Simulation summary

formula & symmetry & system & theory & remark & result & experimental value \\
\hline
Hg6 S2 Se5 Zn1 & #160 & - & vdW-DF-cx & - & ΔE_f -0.31 eV per atom & - \\
Cd1 Hg1 Mg5 S7 & #160 & - & DFT-PBEsol & without LO-TO splitting & maximum zone-center phonon frequency (no LO-TO splitting) 403 cm⁻¹ & - \\
Pb3 S3 Se1 Zn1 & #160 & - & r2SCAN+rVV10+SOC & doubtful: the gap is so narrow that the bands may be inverted & hole eff. mass (directional harmonic avg.) 0.343 m_0 & - \\
ordered Hg₀.₅Zn₀.₅Se₀.₅Te₀.₅ & #156 & - & PBEsol0+SOC & doubtful: the cell isn't fully relaxed & atomic volume 27.8 Å^3/atom & - \\
TlHBr & Immm & - & DFT-r2SCAN & doubtful & hole eff. mass (directional harmonic avg.) 0.656 m_0 & - \\
C1 N2 Ta1 Zr2 & #107 & - & DFT-PBEsol & - & near-Fermi-level density of states (DOS, window half-width ≈ 0.2 eV) 0.285 states/eV per atom; Hill shear modulus 170.5 GPa; polycrystalline Young's modulus (Hill) 425.5 GPa; elastic modulus C11 493.6 GPa; elastic modulus C12 242.8 GPa; elastic modulus C13 110.7 GPa & - \\
As3 Be4 Na1 & #166 & - & DFT-HSE06 & doubtful: it includes the strain energy of another functional's geometry & ΔE_f -0.30 eV per atom & - \\
antiperovskite Ca3SnO & Pm-3m & -1.5% uniaxial strain along [111] & DFT-HSE06 & - & atomic volume 22.2 Å^3/atom & unstrained Ca3SnO (Pm-3m): volume 22.59 Å³/atom (diffraction) \\
BaOCl & C2/m & - & rev-vdW-DF2 & doubtful & CBM effective mass 1.31 m_0 & - \\
ordered Cu₂ZnSiSe₂.₅S₁.₅ & #1 & - & TM & - & CBM effective mass 0.17 m_0 & - \\
Al1 Cr1 S3 & #36 & - & DD-r2SCANH & - & calculated VBM–CBM gap 2.21 eV & - \\
Ga2 S1 Te3 Zn1 & #1 & - & DFT-PBEsol & - & S-wave velocity of the polycrystalline material 2.038 km s⁻¹; Debye temperature Θ_D from the average sound velocity 223.5 K & - \\
Ga1 Ir1 S1 & #31 & - & DFT-HSE06 & - & calculated E_g (direct) 1.598 eV; hole eff. mass (directional harmonic avg.) 0.342 m_0; Hill shear modulus 93.40 GPa; polycrystalline Young's modulus (Hill) 231.1 GPa; ν_H 0.237; polycrystalline P-wave velocity 5.185 km s⁻¹ & - \\
Al2 Pd1 & #225 & +3.6% (001) biaxial strain, out-of-plane dimension fixed & optB88-vdW & - & near-Fermi-level density of states (DOS, window half-width ≈ 0.2 eV) 0.413 states/eV per atom; mean magnitude of the group velocity on the Fermi surface 10.22 10⁵ m/s; E_strain 29.26 meV/atom; half-trace of the in-plane stress tensor (compression negative) 6.525 GPa & - \\
P2 S3 Sb2 & #166 & - & rVV10 & without LO-TO splitting & maximum zone-center phonon frequency (no LO-TO splitting) 408 cm⁻¹ & - \\
L21 YAg₂In & - & - & DFT-HSE06 & - & atomic volume 21.2 Å^3/atom & volume 20.66 Å³/atom (diffraction) \\
Ag4PbSiS6 & Cm & - & DFT (LDA) & - & S-wave velocity of the polycrystalline material 1.590 km s⁻¹; Debye temperature Θ_D from the average sound velocity 191.8 K & - \\
Sc4As3Se & Pm-3m & - & DFT-PBEsol & - & ΔE_f -1.52 eV per atom & - \\
Ru1 Ta2 Zr2 & #139 & - & DFT-r2SCAN & doubtful: it relaxed to a cell whose proportions differ from the given one's by over 8% & atomic volume 19.6 Å^3/atom & - \\
Cu2 Nb1 & #191 & - & DFT-r2SCAN & - & basal-plane ρλ 32.15 10⁻¹⁶ Ω m²; ρλ product along [001] 8.026 10⁻¹⁶ Ω m² & - \\
ordered CdSnS₁.₅Te₀.₅ & #38 & - & DFT (LDA) & without LO-TO splitting & maximum zone-center phonon frequency (no LO-TO splitting) 248 cm⁻¹ & - \\
As2 Ba1 O11 Ta2 & #166 & biaxial ε_∥ = +2.4%, (112̄0) plane & DFT-HSE06 & - & calculated VBM–CBM gap 4.33 eV & - \\
Sb2SSeTe & P21/m & - & r2SCAN+D3(BJ) & - & CBM effective mass 0.17 m_0 & - \\
Al4P3As & I-42m & - & DFT-PBEsol & without LO-TO splitting & maximum zone-center phonon frequency (no LO-TO splitting) 428 cm⁻¹ & - \\
LaAgMg4In & P4/mmm & - & PET-OMAD-S (machine-learned potential) & - & elastic modulus C44 30.10 GPa; Γ-point frequency of the computational cell's topmost phonon branch 243.7 cm⁻¹; ν_H 0.252; polycrystalline P-wave velocity 4.271 km s⁻¹; S-wave velocity of the polycrystalline material 2.459 km s⁻¹; Debye temperature Θ_D from the average sound velocity 280.6 K & - \\
NaGaGeO4 & I-4 & - & MS0 & - & CBM effective mass 0.41 m_0 & - \\
NaInHfF6 & P312 & - & DFT-PBEsol & - & CBM effective mass 0.72 m_0 & - \\
silver zinc phosphate & #82 & - & MS0 & - & ΔE_f -1.72 eV per atom & - \\
KNa2POS3 & Cm & - & DFT-PBEsol & - & bulk modulus 25 GPa & - \\
Al2 Mg2 Se1 Te4 & #164 & - & HSE06+D3 & without LO-TO splitting & maximum zone-center phonon frequency (no LO-TO splitting) 420 cm⁻¹ & - \\
Mg2 Ti1 Zn6 & #191 & - & DFT-HSE06 & - & atomic volume 16.3 Å^3/atom & - \\
In3AlP4 & Pmm2 & - & DFT-r2SCAN & without LO-TO splitting & maximum zone-center phonon frequency (no LO-TO splitting) 415 cm⁻¹ & - \\